Pt2GeSi(010) [Pmc2_1], t_film = 12.1 Å
functional: PBEsol
density of states N(E) averaged over approximately EF ± 0.2 eV: 0.450 states/eV per atom

PdNiGe2 [P2_1/m]
functional: rev-vdW-DF2
density of states N(E) averaged over approximately EF ± 0.2 eV: 0.317 states/eV per atom

MnP-type PdGe [Pnma], (100) surface, 8.8 Å film
functional: PBE
density of states N(E) averaged over approximately EF ± 0.2 eV: 0.348 states/eV per atom

PtCu [R-3m], (10-11) surface, 6.9 Å film
functional: r²SCAN
density of states N(E) averaged over approximately EF ± 0.2 eV: 0.777 states/eV per atom

Sr(110) [Im-3m], t_film = 16.5 Å
functional: PW91
remark: doubtful
density of states N(E) averaged over approximately EF ± 0.2 eV: 1.155 states/eV per atom

TaW3Mo(010) [Fmm2], t_film = 9.0 Å
functional: PBEsol
density of states N(E) averaged over approximately EF ± 0.2 eV: 0.723 states/eV per atom

AlBAs2 [C2/m], (110) surface, 7.0 Å film
functional: PBE
density of states N(E) averaged over approximately EF ± 0.2 eV: 0.197 states/eV per atom

TaWN2(11-20) [P3m1], t_film = 7.5 Å
functional: LDA
density of states N(E) averaged over approximately EF ± 0.2 eV: 0.474 states/eV per atom

Pt2Al3(10-10) [P-3m1], t_film = 10.9 Å
functional: PBEsol
density of states N(E) averaged over approximately EF ± 0.2 eV: 0.290 states/eV per atom

hcp Co [P6_3/mmc]
functional: PBEsol
density of states N(E) averaged over approximately EF ± 0.2 eV: 0.855 states/eV per atom
degree of spin polarisation around EF: -62.26 %
largest local spin magnetic moment μ_spin: 1.580 Bohr magnetons
experiment: ordered moment 1.71 μB (powder, for Co)

NiAl3(010) [C2/m], t_film = 6.9 Å
functional: PBEsol
density of states N(E) averaged over approximately EF ± 0.2 eV: 0.478 states/eV per atom

PtNiGe(100) [Pmmn], t_film = 4.2 Å
functional: r²SCAN
remark: doubtful
density of states N(E) averaged over approximately EF ± 0.2 eV: 0.532 states/eV per atom

RuIr(11-20) [R-3m], t_film = 8.1 Å
functional: PBEsol
density of states N(E) averaged over approximately EF ± 0.2 eV: 1.376 states/eV per atom

YLiSi(10-10) [P-62m], t_film = 12.0 Å
functional: PBEsol
remark: doubtful
density of states N(E) averaged over approximately EF ± 0.2 eV: 0.103 states/eV per atom

WTiO4(100) [I-4m2], t_film = 5.9 Å
functional: PBE
density of states N(E) averaged over approximately EF ± 0.2 eV: 0.549 states/eV per atom

delafossite PdCoO2
functional: PBE
remark: doubtful
density of states N(E) averaged over approximately EF ± 0.2 eV: 0.237 states/eV per atom

BaSrSi4 [I-4m2]
functional: WC
density of states N(E) averaged over approximately EF ± 0.2 eV: 0.285 states/eV per atom

RuCuAl4 [I422], (100) surface, 11.9 Å film
functional: PBE
density of states N(E) averaged over approximately EF ± 0.2 eV: 0.508 states/eV per atom

niccolite (NiAs), (10-10) surface plane, t_film = 12.5 Å
functional: PBEsol
density of states N(E) averaged over approximately EF ± 0.2 eV: 0.592 states/eV per atom

Ni2AuIn2 [P3m1], (11-20) surface, 6.4 Å film
functional: r²SCAN
density of states N(E) averaged over approximately EF ± 0.2 eV: 0.569 states/eV per atom

ZrTi2C3 [P-3m1], (10-10) surface, 8.2 Å film
functional: PBE
density of states N(E) averaged over approximately EF ± 0.2 eV: 0.631 states/eV per atom

TiTaRu2 [P4/mmm]
functional: PBE
density of states N(E) averaged over approximately EF ± 0.2 eV: 0.760 states/eV per atom
average electron speed at the Fermi level: 3.497 10⁵ m/s

rammelsbergite (NiAs2), (010) surface plane, t_film = 11.5 Å
functional: LDA
density of states N(E) averaged over approximately EF ± 0.2 eV: 0.484 states/eV per atom

Fe, (0001) slab, thickness ≈ 10 Å
functional: LDA
remark: doubtful
density of states N(E) averaged over approximately EF ± 0.2 eV: 1.657 states/eV per atom

Au2Cu5(100) [C2/m], t_film = 8.7 Å
functional: PBE
density of states N(E) averaged over approximately EF ± 0.2 eV: 0.278 states/eV per atom

Pd2InAs(100) [Pmn2_1], t_film = 3.5 Å
functional: PBEsol
density of states N(E) averaged over approximately EF ± 0.2 eV: 0.650 states/eV per atom

NiH [Fm-3m], (001) surface, 5.6 Å film
functional: PW91
remark: doubtful
density of states N(E) averaged over approximately EF ± 0.2 eV: 0.622 states/eV per atom

In2PSb(11-20) [R-3m], t_film = 3.9 Å
functional: RPBE+D3
remark: doubtful
density of states N(E) averaged over approximately EF ± 0.2 eV: 0.276 states/eV per atom

Si3C, (11-20) slab, ≈8 Å thick, Si → Ge substitution at the outermost Si sites
functional: revPBE
density of states N(E) averaged over approximately EF ± 0.2 eV: 0.260 states/eV per atom

Ag2Cu3Al5 [C2/m], (010) surface, 4.1 Å film
functional: PBE+D3(BJ)
density of states N(E) averaged over approximately EF ± 0.2 eV: 0.457 states/eV per atom

NiCuAl2 [Cm], (010) surface, 5.8 Å film
functional: r²SCAN
density of states N(E) averaged over approximately EF ± 0.2 eV: 0.484 states/eV per atom

WMoC2S2(010) [Cm], t_film = 5.6 Å
functional: PBE
density of states N(E) averaged over approximately EF ± 0.2 eV: 0.473 states/eV per atom